Simulation summary

AlBN2 (010) surface (No. 8), 5.3 Å thick; HSE06@PBE; calculated direct band gap: 3.364 eV
HfTiS4 (010) surface (No. 65), 8.4 Å thick; DFT (PBEsol); calculated direct band gap: 0.336 eV
Al2PSb (P3m1), (11-20) surface, 6.1 Å film; DFT (PBEsol); calculated direct band gap: 0.783 eV
WMoSe4 (Pm), sheet, 2 layers; PBE+D3(BJ); calculated direct band gap: 1.360 eV; vs experiment: bulk WMoSe4 (alloy, P63/mmc): smallest direct gap 1.6 eV (80 K, reflectance)
Ga2CO (R3m), (11-20) surface, 8.2 Å film; DFT (PBE) (remark: doubtful: the gap is so narrow that the bands may be crossed or inverted); calculated direct band gap: 0.181 eV
zinc silicon nitride (No. 160); HSE06@PBE; calculated direct band gap: 2.348 eV
rutile hafnia (001) surface, 4.9 Å thick; HSE06@PBE; calculated direct band gap: 4.125 eV; vs experiment: bulk HfO2 (monoclinic, P21/c): smallest direct gap 5.61 eV (powder, 300 K, diffuse reflectance)
PbGeS3 (No. 14); DFT (PBE); calculated direct band gap: 1.793 eV; vs experiment: band gap 2.57 eV (monoclinic)
SnSi3 (100) surface (No. 10), hydrogen-terminated film, 17.1 Å thick; DFT (PBEsol); calculated direct band gap: 0.329 eV
auric oxide (No. 43); PBE+D3; calculated direct band gap: 1.210 eV
silica (No. 82); HSE06@PBE; calculated direct band gap: 7.430 eV; vs experiment: SiO2 (P42/mnm): optical gap 8.75 eV (single crystal, 290 K, optical absorption threshold)
tantala (010) surface (No. 59), 13.1 Å thick; DFT (PBEsol); calculated direct band gap: 1.911 eV; vs experiment: bulk Ta2O5 (Amm2): band gap 4.0 eV (powder, diffuse reflectance)
zirconium germanate (001) surface (No. 88), 10.5 Å thick; PBE0@PBE; calculated direct band gap: 6.743 eV
Al4P3As (R3m), (11-20) surface, 5.9 Å film; PBE+D3; calculated direct band gap: 0.342 eV
K2HCl (11-20) surface (No. 166), 8.6 Å thick; DFT (r2SCAN); calculated direct band gap: 3.615 eV
c-boron arsenide; HSE03; calculated direct band gap: 3.930 eV; vs experiment: smallest direct gap 4.12 eV (298 K, ellipsometry)